Relaxed structures from a DFT study of Au on Al's site in AlP (F-43m)

They can include metastable forms and reference structures, such as a clean host or a free molecule. Learned potentials proposed many of the starting structures, and made any amorphous part.

A periodic cell (Al26AuP27), relaxed in r2SCAN:
54
Lattice="-8.2175 0 8.2175 0 8.2175 8.2175 -8.2175 8.2175 0" pbc="T T T"
Al -2.682 0.03 2.697
Al -2.752 5.468 2.731
Al -8.169 5.442 2.763
P -4.109 4.087 4.108
P -6.828 6.842 4.117
P -9.56 9.592 4.101
Al -5.535 0.029 5.519
Al -8.245 2.772 5.479
Al -0.047 5.444 5.457
Al -10.953 5.503 5.486
Al -5.467 5.467 5.485
Al -8.201 8.213 5.474
Al -10.975 10.918 5.471
P -4.091 6.847 6.837
P -6.833 9.588 6.84
P -9.599 12.276 6.834
P -6.855 4.12 6.855
P -9.587 6.874 6.853
P -12.355 9.586 6.875
Au -8.216 0.063 8.221
Al -10.934 2.76 8.185
Al -5.498 2.762 8.249
Al -8.217 5.495 8.217
Al -2.726 5.458 8.184
Al -10.974 8.212 8.232
Al -5.461 8.212 8.205
Al -8.216 10.932 8.217
Al -5.491 13.674 8.248
P -9.58 4.121 9.581
P -12.346 6.847 9.596
P -6.847 6.871 9.582
P -9.6 9.589 9.594
P -4.082 9.588 9.56
P -6.836 12.277 9.601
P -12.322 12.353 9.597
P -9.532 14.959 9.581
P -15.029 9.622 9.659
Al -8.191 2.774 10.959
Al -5.479 5.505 10.953
Al -13.697 8.242 10.97
Al -8.232 8.212 10.961
Al -5.461 10.918 10.965
Al -10.964 10.964 10.964
P -9.606 6.84 12.316
P -12.324 9.597 12.329
P -6.875 9.592 12.335
P -15.048 12.353 12.329
P -9.604 12.353 12.324
P -12.324 15.096 12.327
Al -10.95 8.241 13.686
Al -13.686 10.966 13.691
P -9.622 9.623 14.998
P -12.328 12.352 15.058
P -15.12 14.96 15.073

A periodic cell (Al26AuP27, atomic moments summing to 1.1 μB), relaxed in r2SCAN with forces of up to 0.10 eV/Å left:
54
Lattice="-8.2175 0 8.2175 0 8.2175 8.2175 -8.2175 8.2175 0" pbc="T T T"
Al -5.474 5.494 0.018
Al -2.74 0.036 2.744
Al -2.725 5.441 2.728
Al -8.2 5.492 2.748
Al -5.432 8.189 2.787
Al -8.2 10.938 2.752
P -4.106 4.099 4.11
P -6.834 6.838 4.134
P -9.578 9.59 4.127
Al -2.783 8.198 5.433
Al -5.477 0.037 5.474
Al -5.488 5.441 5.494
Al -10.954 5.48 5.481
Al -8.21 8.209 5.491
Al -10.95 10.961 5.487
Al -5.479 10.96 5.481
P -4.128 6.841 6.837
P -6.859 4.069 6.857
P -9.58 6.84 6.856
P -12.311 9.588 6.857
P -6.849 9.596 6.852
P -9.584 12.34 6.85
Au -8.227 0.165 8.21
Al -8.217 5.451 8.218
Al -2.737 5.498 8.201
Al -10.946 8.209 8.225
Al -5.485 8.21 8.213
Al -13.687 10.936 8.233
Al -2.75 10.941 8.191
Al -8.215 10.967 8.22
P -9.577 4.068 9.577
P -12.304 6.839 9.6
P -6.855 6.842 9.579
P -9.584 9.596 9.585
P -4.119 9.591 9.577
P -12.318 12.341 9.59
P -6.847 12.339 9.589
P -9.597 15.058 9.615
P -14.966 9.568 9.692
Al -8.222 8.21 10.948
Al -5.482 5.481 10.953
Al -10.954 10.96 10.956
Al -5.48 10.959 10.952
P -9.598 6.841 12.305
P -12.328 9.607 12.324
P -6.858 9.592 12.311
P -15.061 12.342 12.336
P -9.593 12.345 12.314
P -12.327 15.069 12.326
Al -8.233 5.497 13.694
Al -8.244 10.943 13.681
P -9.691 9.585 14.956
P -12.338 12.345 15.061
P -15.043 15.059 15.05

A periodic cell (Al26AuP27, charge +2), relaxed in r2SCAN:
54
Lattice="-8.2175 0 8.2175 0 8.2175 8.2175 -8.2175 8.2175 0" pbc="T T T"
Al -5.468 5.502 0.037
Al -2.73 5.408 2.715
Al -2.779 0.091 2.76
Al -8.185 5.501 2.754
Al -5.394 8.137 2.826
Al -8.232 10.924 2.759
P -4.118 4.083 4.102
P -9.584 9.578 4.142
P -6.841 6.826 4.151
Al -5.461 0.091 5.438
Al -2.832 8.149 5.386
Al -2.736 2.757 5.483
Al -5.503 5.408 5.49
Al -10.952 5.485 5.484
Al -0.057 5.507 5.451
Al -8.216 8.2 5.503
Al -5.5 10.95 5.484
P -4.167 6.833 6.824
P -6.867 9.597 6.848
P -9.588 12.347 6.847
P -6.879 4.034 6.857
P -9.581 6.824 6.855
P -12.296 9.576 6.851
Au -8.227 0.148 8.21
Al -8.225 5.439 8.211
Al -2.764 5.508 8.158
Al -10.934 8.199 8.22
Al -5.519 8.204 8.201
Al -13.681 10.922 8.198
Al -2.772 10.925 8.209
Al -8.226 10.97 8.211
P -9.576 4.035 9.561
P -12.286 6.827 9.595
P -6.872 6.828 9.564
P -9.59 9.596 9.569
P -4.155 9.581 9.565
P -12.329 12.332 9.59
P -6.865 12.349 9.573
P -9.617 15.088 9.61
P -14.956 9.474 9.703
Al -5.502 5.488 10.934
Al -8.236 8.204 10.916
Al -10.952 10.95 10.935
Al -5.499 10.975 10.936
P -9.612 6.832 12.269
P -12.335 9.618 12.319
P -6.872 9.583 12.279
P -15.063 12.333 12.327
P -9.611 12.334 12.306
P -12.336 15.049 12.318
Al -8.234 10.926 13.659
P -9.709 9.491 14.939
P -12.344 12.332 15.044
P -15.047 15.089 15.034

A periodic cell (Al26AuP27, charge -2), relaxed in r2SCAN:
54
Lattice="-8.2175 0 8.2175 0 8.2175 8.2175 -8.2175 8.2175 0" pbc="T T T"
P -4.109 4.114 4.109
P -6.847 6.846 4.1
P -9.591 9.589 4.102
Al -5.485 5.481 5.488
Al -8.216 8.214 5.465
Al -10.953 10.953 5.483
P -6.846 4.094 6.849
P -9.587 6.848 6.849
P -4.098 6.846 6.85
P -12.336 9.589 6.843
P -6.848 9.589 6.848
P -9.589 12.337 6.846
Au -8.223 0.076 8.211
Al -8.216 5.46 8.217
Al -10.971 8.216 8.218
Al -5.464 8.215 8.218
Al -8.217 10.971 8.218
Al -13.707 10.937 8.26
Al -10.932 13.715 8.26
P -9.585 4.097 9.588
P -12.336 6.846 9.586
P -6.849 6.848 9.588
P -15.017 9.626 9.638
P -9.586 9.589 9.587
P -4.099 9.588 9.591
P -12.324 12.331 9.582
P -6.846 12.338 9.59
P -9.607 15.04 9.614
Al -10.949 5.48 10.949
Al -13.71 8.252 10.942
Al -16.394 10.937 10.946
Al -8.257 13.714 10.936
Al -10.937 16.391 10.94
Al -8.217 8.216 10.972
Al -10.965 10.96 10.968
Al -5.481 10.952 10.952
Al -13.689 13.683 10.964
P -9.585 6.845 12.335
P -12.326 9.579 12.327
P -6.842 9.589 12.335
P -15.071 12.331 12.328
P -9.579 12.329 12.325
P -12.325 15.068 12.326
Al -10.941 8.25 13.71
Al -8.257 10.937 13.708
Al -13.684 10.961 13.687
Al -16.393 13.714 13.719
Al -10.961 13.681 13.69
Al -13.713 16.391 13.713
P -9.639 9.63 15.013
P -15.041 15.04 15.042
P -12.327 12.33 15.073
Al -10.943 10.938 16.396
Al -13.718 13.714 16.394

A periodic cell (Al26AuP27, charge -1, atomic moments summing to 0.6 μB), relaxed in r2SCAN:
54
Lattice="-8.2175 0 8.2175 0 8.2175 8.2175 -8.2175 8.2175 0" pbc="T T T"
Al -10.914 8.209 2.704
P -4.105 4.099 4.105
P -6.832 6.841 4.101
P -9.569 9.585 4.097
Al -10.953 5.482 5.475
Al -5.474 5.469 5.482
Al -8.203 8.208 5.466
Al -10.96 10.93 5.47
Al -8.218 13.682 5.48
P -6.845 4.102 6.848
P -4.093 6.843 6.838
P -9.583 6.858 6.848
P -6.836 9.586 6.839
P -9.59 12.298 6.836
P -12.339 9.586 6.857
Au -8.219 0.081 8.215
Al -8.21 5.475 8.212
Al -10.967 8.211 8.223
Al -5.461 8.209 8.207
Al -8.212 10.944 8.215
Al -10.941 13.684 8.21
Al -5.485 13.684 8.217
Al -13.701 10.959 8.254
P -9.575 4.105 9.579
P -12.333 6.841 9.591
P -6.845 6.858 9.584
P -15.008 9.629 9.648
P -9.591 9.587 9.59
P -4.088 9.583 9.57
P -12.317 12.343 9.588
P -6.836 12.3 9.592
P -9.573 14.991 9.585
Al -10.95 5.467 10.946
Al -5.471 5.483 10.956
Al -13.695 8.243 10.953
Al -8.221 8.212 10.965
Al -5.465 10.929 10.958
Al -16.395 10.962 10.95
Al -10.961 10.961 10.965
Al -8.207 13.682 10.951
P -9.591 6.839 12.325
P -12.322 9.587 12.325
P -6.856 9.589 12.335
P -15.055 12.343 12.327
P -9.587 12.342 12.319
P -12.322 15.082 12.325
Al -10.946 8.242 13.693
Al -13.681 10.962 13.686
Al -8.25 10.961 13.7
Al -13.729 16.428 13.727
P -9.639 9.631 15
P -12.324 12.342 15.06
P -15.072 14.994 15.065
Al -10.941 10.96 16.396

A periodic cell (Al26AuP27, charge +1, atomic moments summing to 0.5 μB), relaxed in r2SCAN:
54
Lattice="-8.2175 0 8.2175 0 8.2175 8.2175 -8.2175 8.2175 0" pbc="T T T"
Al -5.465 5.476 0.04
Al -2.721 0.059 2.729
Al -5.467 2.728 2.739
Al -2.728 5.441 2.728
Al -8.168 5.47 2.758
Al -5.427 8.188 2.789
P -4.103 4.09 4.108
P -6.827 6.835 4.133
P -9.563 9.585 4.121
Al -2.776 8.2 5.426
Al -5.487 0.059 5.481
Al -5.479 5.44 5.488
Al -10.943 5.497 5.487
Al -0.038 5.478 5.462
Al -8.197 8.208 5.49
Al -10.954 10.947 5.477
P -4.119 6.84 6.829
P -6.838 9.595 6.846
P -9.582 12.311 6.843
P -6.859 4.077 6.856
P -9.573 6.853 6.856
P -12.315 9.582 6.864
Au -8.23 0.122 8.205
Al -8.212 5.468 8.214
Al -2.738 5.481 8.171
Al -10.945 8.207 8.228
Al -5.478 8.208 8.203
Al -8.21 10.95 8.218
Al -13.688 10.951 8.221
P -9.569 4.08 9.572
P -12.304 6.836 9.599
P -6.853 6.854 9.572
P -9.586 9.593 9.584
P -4.107 9.585 9.563
P -12.319 12.342 9.596
P -6.837 12.31 9.59
P -9.567 15.02 9.6
P -14.98 9.551 9.68
Al -5.485 5.498 10.943
Al -8.225 8.21 10.943
Al -16.423 10.956 10.966
Al -10.951 10.957 10.952
P -9.596 6.838 12.3
P -12.324 9.608 12.322
P -6.864 9.589 12.312
P -15.047 12.342 12.329
P -9.601 12.348 12.313
P -12.322 15.072 12.322
Al -13.692 10.959 13.697
Al -8.234 10.965 13.674
P -9.667 9.576 14.961
P -12.328 12.345 15.05
P -15.063 15.025 15.065
Al -10.958 10.958 16.414

A periodic cell (Al26AuP27, charge +1, atomic moments summing to 1.6 μB), relaxed in r2SCAN:
54
Lattice="-8.2175 0 8.2175 0 8.2175 8.2175 -8.2175 8.2175 0" pbc="T T T"
Al -2.748 2.753 0.039
Al -5.456 5.456 0.032
Al -5.473 2.748 2.74
Al -2.749 5.485 2.744
Al -2.758 0.037 2.76
Al -0.039 2.752 2.751
Al -8.189 5.457 2.764
Al -5.464 8.2 2.758
P -4.108 4.113 4.109
P -6.852 6.856 4.119
P -9.589 9.591 4.123
Al -5.459 0.037 5.459
Al -8.178 2.749 5.47
Al -2.742 2.747 5.479
Al -10.943 5.478 5.492
Al -5.468 5.485 5.473
Al -0.031 5.459 5.455
Al -8.218 8.22 5.49
Al -2.752 8.201 5.46
Al -5.482 10.947 5.481
P -6.844 4.129 6.844
P -4.113 6.859 6.85
P -12.316 9.589 6.847
P -6.848 9.591 6.85
P -9.584 12.322 6.849
P -9.584 6.852 6.852
Al -5.467 2.754 8.178
Al -8.216 5.485 8.218
Al -2.76 5.458 8.184
Al -10.948 8.219 8.218
Al -5.485 8.219 8.218
Al -8.217 10.949 8.218
Au -8.217 16.419 8.219
P -9.59 4.13 9.591
P -12.322 6.859 9.584
P -6.85 6.853 9.583
P -15.027 9.629 9.626
P -9.586 9.59 9.586
P -4.118 9.59 9.588
P -12.331 12.321 9.599
P -6.851 12.322 9.587
P -9.636 15.016 9.639
Al -5.49 5.481 10.945
Al -8.215 8.22 10.947
Al -10.951 10.947 10.956
P -9.584 6.856 12.315
P -12.326 9.599 12.326
P -6.844 9.591 12.312
P -15.056 12.321 12.318
P -9.595 12.318 12.337
P -12.326 15.046 12.327
P -9.623 9.627 15.03
P -15.015 15.015 15.015
P -12.319 12.319 15.055

A periodic cell (Al63AuP64, atomic moments summing to 1.1 μB), relaxed in r2SCAN:
128
Lattice="-10.9567 0 10.9567 0 10.9567 10.9567 -10.9567 10.9567 0" pbc="T T T"
Al -8.218 8.237 0.02
Al -2.735 0.024 2.734
Al -2.729 5.451 2.728
Al -10.937 8.235 2.743
Al -5.466 8.199 2.741
Al -10.939 13.674 2.743
Al -8.163 10.942 2.796
P -4.107 4.1 4.107
P -6.846 6.84 4.111
P -9.572 9.582 4.131
P -12.32 12.325 4.118
Al -5.48 0.012 5.477
Al -5.478 5.467 5.478
Al -13.693 8.223 5.479
Al -8.215 8.198 5.493
Al -2.741 8.2 5.466
Al -5.48 10.948 5.477
Al -10.951 10.951 5.487
Al -13.693 13.694 5.482
Al -8.213 13.695 5.485
Al -10.954 16.436 5.482
P -6.85 4.1 6.849
P -4.11 6.84 6.846
P -6.848 9.579 6.849
P -12.324 15.067 6.849
P -9.589 6.83 6.855
P -12.323 9.584 6.854
P -15.063 12.325 6.852
P -9.585 12.327 6.853
Al -8.225 0.025 8.22
Al -8.229 5.451 8.228
Al -16.436 8.224 8.22
Al -10.957 8.205 8.22
Al -5.489 8.2 8.216
Al -0.021 8.239 8.217
Al -8.219 10.949 8.218
Al -13.693 10.954 8.222
Al -2.796 10.951 8.159
Al -16.433 13.694 8.221
Al -10.955 13.698 8.22
Al -5.488 13.697 8.21
Al -13.695 16.433 8.218
P -9.598 4.074 9.594
P -12.325 6.836 9.588
P -6.856 6.831 9.587
P -15.061 9.584 9.591
P -9.59 9.581 9.588
P -4.126 9.586 9.571
P -17.798 12.324 9.594
P -12.325 12.328 9.589
P -6.854 12.327 9.584
P -15.065 15.067 9.589
P -9.589 15.074 9.588
P -12.328 17.811 9.584
Au -10.966 0.161 10.948
Al -2.736 8.241 10.936
Al -5.486 10.953 10.95
Al -10.958 5.457 10.956
Al -13.694 8.205 10.957
Al -8.222 8.206 10.954
Al -16.429 10.951 10.963
Al -10.957 10.953 10.956
Al -19.175 13.672 10.975
Al -13.694 13.698 10.959
Al -8.22 13.699 10.954
Al -16.432 16.436 10.959
Al -10.957 16.445 10.957
Al -5.484 16.437 10.951
P -12.319 4.073 12.316
P -15.059 6.83 12.325
P -9.591 6.836 12.322
P -17.785 9.582 12.342
P -12.326 9.581 12.323
P -6.855 9.585 12.319
P -15.062 12.327 12.328
P -9.59 12.329 12.323
P -4.116 12.326 12.316
P -17.8 15.067 12.332
P -12.326 15.074 12.324
P -6.849 15.068 12.323
P -15.06 17.821 12.321
P -9.585 17.81 12.33
P -12.335 20.535 12.345
P -20.452 12.302 12.423
Al -10.959 8.206 13.691
Al -5.482 8.224 13.69
Al -13.696 10.949 13.694
Al -8.223 10.954 13.69
Al -16.429 13.695 13.701
Al -10.959 13.699 13.693
Al -5.48 13.694 13.69
Al -19.173 16.434 13.698
Al -13.693 16.447 13.691
Al -8.218 16.433 13.696
P -12.326 6.831 15.057
P -15.066 9.579 15.065
P -9.594 9.585 15.057
P -17.777 12.335 15.094
P -12.33 12.328 15.059
P -6.853 12.326 15.059
P -20.538 15.067 15.072
P -15.064 15.08 15.059
P -9.591 15.068 15.064
P -17.806 17.812 15.064
P -12.324 17.818 15.06
P -15.063 20.549 15.06
Al -8.223 8.224 16.431
Al -10.964 10.953 16.426
Al -13.703 13.697 16.425
Al -8.223 13.694 16.431
Al -16.437 16.441 16.433
Al -10.962 16.437 16.43
P -12.342 9.585 17.785
P -15.099 12.338 17.771
P -9.598 12.327 17.795
P -17.811 15.08 17.807
P -12.336 15.072 17.792
P -20.548 17.82 17.809
P -15.069 17.813 17.802
P -17.811 20.55 17.807
Al -10.983 13.681 19.164
Al -19.18 16.448 19.178
Al -13.701 16.435 19.168
P -12.425 12.317 20.44
P -15.077 15.071 20.534
P -17.812 17.819 20.547
P -20.53 20.535 20.531
Al -13.703 13.679 21.887

A periodic cell (Al63AuP64, charge -2), relaxed in r2SCAN:
128
Lattice="-10.9567 0 10.9567 0 10.9567 10.9567 -10.9567 10.9567 0" pbc="T T T"
P -4.108 4.109 4.108
P -6.849 6.849 4.108
P -9.588 9.586 4.096
P -12.329 12.328 4.097
Al -5.479 5.478 5.479
Al -8.227 8.228 5.469
Al -10.957 10.956 5.454
Al -13.686 13.687 5.47
P -6.849 4.108 6.849
P -9.586 6.844 6.843
P -4.108 6.849 6.849
P -12.324 9.588 6.844
P -6.842 9.588 6.842
P -15.069 12.327 6.845
P -9.59 12.324 6.844
P -12.326 15.071 6.843
Al -8.228 5.469 8.228
Al -10.959 8.21 8.213
Al -5.469 8.228 8.228
Al -13.7 10.952 8.214
Al -8.212 10.958 8.212
Al -16.443 13.687 8.228
Al -10.953 13.7 8.213
Al -13.686 16.444 8.228
P -9.585 4.096 9.587
P -12.324 6.843 9.59
P -6.843 6.844 9.586
P -15.07 9.589 9.589
P -9.586 9.585 9.586
P -4.096 9.586 9.588
P -17.817 12.328 9.584
P -12.327 12.328 9.586
P -6.843 12.324 9.59
P -15.07 15.072 9.588
P -9.589 15.07 9.589
P -12.328 17.818 9.586
Au -10.961 0.044 10.952
Al -10.956 5.452 10.957
Al -13.701 8.21 10.954
Al -8.212 8.211 10.96
Al -16.46 10.956 10.956
Al -10.957 10.956 10.957
Al -5.454 10.956 10.958
Al -19.192 13.675 10.995
Al -13.701 13.7 10.96
Al -8.212 13.7 10.954
Al -16.434 16.436 10.973
Al -10.957 16.46 10.957
Al -13.673 19.195 10.997
P -12.327 4.096 12.328
P -15.071 6.844 12.328
P -9.589 6.843 12.324
P -17.817 9.586 12.325
P -12.328 9.585 12.328
P -6.844 9.588 12.325
P -15.07 12.323 12.324
P -9.586 12.328 12.328
P -4.097 12.327 12.329
P -17.797 15.073 12.322
P -12.324 15.07 12.324
P -6.843 15.071 12.326
P -15.072 17.799 12.324
P -9.586 17.817 12.327
P -20.505 12.362 12.366
P -12.354 20.515 12.355
Al -13.686 5.468 13.686
Al -16.445 8.228 13.686
Al -10.954 8.211 13.701
Al -19.193 10.991 13.677
Al -13.701 10.958 13.702
Al -8.213 10.952 13.701
Al -21.877 13.675 13.678
Al -16.445 13.696 13.699
Al -10.96 13.7 13.702
Al -5.47 13.686 13.686
Al -19.172 16.424 13.699
Al -13.699 16.442 13.7
Al -8.228 16.444 13.686
Al -16.427 19.169 13.7
Al -10.996 19.196 13.673
Al -13.674 21.873 13.675
P -12.328 6.844 15.071
P -15.071 9.588 15.071
P -9.589 9.588 15.07
P -17.798 12.323 15.072
P -12.323 12.323 15.07
P -6.845 12.327 15.069
P -20.548 15.073 15.073
P -15.064 15.062 15.065
P -9.588 15.072 15.07
P -17.805 17.803 15.065
P -12.324 17.799 15.072
P -15.073 20.547 15.073
Al -13.686 8.228 16.445
Al -16.435 10.977 16.435
Al -19.172 13.696 16.425
Al -13.697 13.696 16.446
Al -8.228 13.686 16.443
Al -21.897 16.436 16.436
Al -16.434 16.431 16.436
Al -10.974 16.436 16.434
Al -19.171 19.17 16.444
Al -13.699 19.169 16.427
Al -16.435 21.9 16.435
Al -10.956 10.956 16.46
P -12.325 9.585 17.817
P -15.072 12.323 17.798
P -9.584 12.327 17.817
P -17.806 15.062 17.806
P -12.321 15.073 17.798
P -20.546 17.799 17.798
P -15.064 17.803 17.806
P -17.797 20.547 17.798
Al -13.678 10.99 19.193
Al -16.425 13.696 19.173
Al -10.992 13.676 19.193
Al -19.171 16.443 19.171
Al -13.697 16.423 19.173
Al -21.874 19.195 19.197
Al -16.443 19.169 19.171
Al -19.196 21.872 19.196
P -12.368 12.365 20.502
P -15.073 15.073 20.549
P -17.798 17.799 20.546
P -20.516 20.515 20.516
Al -13.678 13.676 21.877
Al -16.436 16.436 21.897
Al -19.197 19.195 21.874

A periodic cell (Al63AuP64, charge -1, atomic moments summing to 0.6 μB), relaxed in r2SCAN:
128
Lattice="-10.9567 0 10.9567 0 10.9567 10.9567 -10.9567 10.9567 0" pbc="T T T"
Al -5.484 8.221 2.736
Al -13.644 10.951 2.693
P -4.105 4.105 4.106
P -6.847 6.842 4.109
P -9.578 9.585 4.102
P -12.31 12.33 4.094
Al -5.478 5.47 5.478
Al -13.691 8.221 5.472
Al -8.217 8.22 5.475
Al -2.738 8.22 5.481
Al -16.435 10.954 5.478
Al -10.95 10.954 5.463
Al -13.688 13.683 5.466
P -9.585 6.846 6.845
P -4.109 6.842 6.846
P -12.323 9.592 6.845
P -6.839 9.587 6.843
P -15.067 12.326 6.847
P -9.583 12.325 6.843
P -12.324 15.059 6.839
P -6.851 4.105 6.851
Al -13.699 5.486 8.213
Al -8.224 5.472 8.226
Al -16.444 8.222 8.223
Al -10.955 8.217 8.214
Al -5.471 8.221 8.22
Al -13.697 10.954 8.217
Al -8.209 10.956 8.212
Al -16.45 13.682 8.226
Al -10.952 13.694 8.212
Al -13.701 16.417 8.213
Al -10.963 19.163 8.221
P -9.589 4.107 9.589
P -6.843 6.847 9.585
P -12.325 6.855 9.588
P -15.071 9.593 9.591
P -9.584 9.59 9.585
P -4.096 9.586 9.579
P -17.825 12.329 9.602
P -12.327 12.329 9.586
P -6.84 12.325 9.584
P -15.075 15.059 9.589
P -9.584 15.065 9.585
P -12.335 17.781 9.577
Au -10.959 0.071 10.955
Al -10.955 5.474 10.956
Al -13.7 8.218 10.957
Al -8.212 8.218 10.956
Al -16.454 10.954 10.963
Al -10.956 10.957 10.957
Al -5.459 10.954 10.951
Al -19.189 13.702 10.995
Al -13.701 13.694 10.961
Al -8.211 13.694 10.952
Al -16.433 16.438 10.964
Al -10.956 16.434 10.957
Al -13.682 19.167 10.952
Al -8.23 19.168 10.962
P -12.322 4.109 12.323
P -15.069 6.847 12.327
P -9.586 6.855 12.325
P -17.816 9.587 12.333
P -12.328 9.59 12.328
P -6.842 9.592 12.323
P -15.073 12.325 12.328
P -9.585 12.328 12.327
P -4.088 12.328 12.31
P -17.794 15.084 12.331
P -12.328 15.065 12.328
P -6.837 15.059 12.324
P -15.066 17.805 12.323
P -9.578 17.782 12.336
P -12.309 20.47 12.32
P -20.495 12.373 12.385
Al -13.688 5.472 13.688
Al -8.212 5.487 13.701
Al -10.956 8.218 13.699
Al -5.469 8.222 13.692
Al -19.177 10.989 13.696
Al -13.703 10.957 13.701
Al -8.215 10.954 13.697
Al -21.877 13.707 13.688
Al -16.44 13.701 13.701
Al -10.96 13.694 13.701
Al -5.462 13.682 13.686
Al -13.696 16.442 13.698
Al -8.212 16.417 13.7
Al -10.95 19.163 13.692
P -12.328 6.847 15.067
P -15.072 9.587 15.07
P -9.59 9.593 15.069
P -17.792 12.331 15.078
P -12.329 12.325 15.071
P -6.845 12.326 15.065
P -20.538 15.087 15.078
P -15.066 15.073 15.066
P -9.589 15.06 15.074
P -17.801 17.822 15.068
P -12.324 17.803 15.069
P -15.049 20.556 15.05
Al -8.222 8.222 16.442
Al -16.434 10.972 16.435
Al -19.168 13.702 16.431
Al -13.7 13.702 16.44
Al -8.225 13.683 16.446
Al -21.907 16.438 16.436
Al -16.434 16.445 16.436
Al -10.963 16.438 16.434
Al -10.962 10.954 16.451
P -12.334 9.585 17.81
P -15.077 12.331 17.792
P -9.601 12.331 17.819
P -17.803 15.074 17.805
P -12.331 15.087 17.792
P -20.547 17.803 17.8
P -15.068 17.821 17.803
P -17.82 20.556 17.82
Al -13.692 10.988 19.173
Al -16.428 13.702 19.169
Al -10.992 13.707 19.181
Al -19.173 16.442 19.173
Al -19.225 21.907 19.221
P -12.376 12.374 20.484
P -15.075 15.084 20.54
P -17.804 17.805 20.548
P -20.561 20.47 20.55
Al -13.68 13.703 21.876
Al -16.436 16.438 21.906

A periodic cell (Al63AuP64, charge +1, atomic moments summing to 0.5 μB), relaxed in r2SCAN:
128
Lattice="-10.9567 0 10.9567 0 10.9567 10.9567 -10.9567 10.9567 0" pbc="T T T"
Al -5.481 5.483 0.005
Al -8.218 8.226 0.043
Al -2.714 0.051 2.722
Al -8.207 5.462 2.747
Al -2.734 5.462 2.731
Al -5.468 8.201 2.745
Al -10.909 8.211 2.763
Al -8.168 10.946 2.801
P -4.105 4.099 4.105
P -6.845 6.837 4.112
P -9.567 9.581 4.139
P -12.307 12.328 4.122
Al -5.479 0.036 5.477
Al -10.95 5.483 5.474
Al -5.478 5.466 5.478
Al -0.011 5.482 5.478
Al -13.687 8.232 5.482
Al -8.205 8.198 5.498
Al -2.749 8.201 5.462
Al -5.48 10.949 5.476
Al -10.943 10.952 5.496
Al -13.694 13.699 5.483
P -4.111 6.838 6.844
P -12.323 15.062 6.849
P -6.852 4.099 6.85
P -9.588 6.838 6.857
P -12.323 9.588 6.854
P -6.844 9.582 6.851
P -15.059 12.328 6.857
P -9.579 12.334 6.851
Al -8.243 0.051 8.231
Al -5.481 2.74 8.222
Al -13.699 5.493 8.213
Al -8.223 5.463 8.223
Al -2.747 5.466 8.21
Al -16.434 8.233 8.227
Al -10.952 8.216 8.222
Al -5.484 8.204 8.212
Al -0.046 8.223 8.201
Al -13.689 10.957 8.226
Al -8.215 10.954 8.216
Al -10.952 13.697 8.221
P -9.603 4.091 9.594
P -6.855 6.841 9.587
P -12.327 6.851 9.586
P -15.062 9.59 9.591
P -9.588 9.591 9.586
P -4.119 9.594 9.569
P -17.803 12.324 9.606
P -12.325 12.333 9.588
P -6.85 12.333 9.579
P -15.067 15.061 9.59
P -9.583 15.075 9.583
P -12.329 17.791 9.581
Au -10.976 0.123 10.941
Al -5.478 5.481 10.946
Al -2.732 8.234 10.914
Al -5.49 10.955 10.943
Al -10.958 5.482 10.954
Al -13.693 8.217 10.96
Al -8.223 8.218 10.951
Al -16.424 10.952 10.969
Al -10.957 10.96 10.956
Al -19.185 13.688 10.965
Al -13.694 13.696 10.96
Al -8.22 13.697 10.951
Al -10.955 16.43 10.957
P -12.315 4.091 12.313
P -15.058 6.84 12.324
P -9.59 6.851 12.322
P -17.79 9.587 12.344
P -12.327 9.591 12.324
P -6.853 9.591 12.318
P -15.066 12.333 12.331
P -9.589 12.333 12.322
P -4.108 12.326 12.302
P -17.807 15.069 12.335
P -12.331 15.074 12.328
P -6.846 15.06 12.32
P -15.059 17.824 12.322
P -9.581 17.787 12.335
P -12.293 20.505 12.341
P -20.478 12.295 12.42
Al -8.219 5.493 13.695
Al -10.962 8.218 13.688
Al -5.482 8.234 13.683
Al -13.699 10.954 13.695
Al -8.225 10.958 13.685
Al -21.906 13.701 13.707
Al -16.43 13.7 13.703
Al -10.961 13.697 13.691
Al -5.474 13.696 13.688
Al -13.692 16.449 13.691
P -12.327 6.84 15.054
P -15.068 9.582 15.062
P -9.593 9.59 15.056
P -17.779 12.34 15.093
P -12.336 12.334 15.059
P -6.855 12.328 15.053
P -20.533 15.076 15.073
P -15.07 15.09 15.061
P -9.592 15.062 15.063
P -17.806 17.825 15.061
P -12.328 17.815 15.066
P -15.052 20.554 15.051
Al -8.229 8.233 16.427
Al -10.97 10.955 16.415
Al -19.166 13.703 16.443
Al -13.707 13.704 16.422
Al -8.221 13.699 16.43
Al -16.437 16.459 16.432
P -12.345 9.588 17.778
P -15.099 12.342 17.769
P -9.61 12.331 17.791
P -17.805 15.09 17.804
P -12.342 15.084 17.786
P -20.546 17.819 17.803
P -15.069 17.825 17.804
P -17.82 20.554 17.815
Al -13.748 10.96 19.109
Al -16.443 13.703 19.164
Al -10.977 13.713 19.151
Al -19.179 16.45 19.177
P -12.401 12.321 20.438
P -15.073 15.075 20.531
P -17.811 17.822 20.545
P -20.559 20.508 20.545
Al -13.694 13.698 21.891
